Computed values

Ruddlesden-Popper ZrBa₂O₄ was studied in GGA-PBEsol, where its atomic volume equals 16.7 Å³/atom. Experiment gives ZrBa2O4 (I4/mmm) a volume of 17.16 Å³/atom (diffraction).
BiPbSe₂F [No. 129] (lattice fixed to that of BaBiSe₂F) was studied in AM05, where its electron effective mass equals 0.18 mₑ.
Within GGA-PBEsol, AgNi₃ [No. 25] is found to have an atomic volume of 12.0 Å³/atom.
Within HSE, BiMgKCl₆ [No. 149] (at 3 GPa) is found to have an electron effective mass of 1.12 mₑ.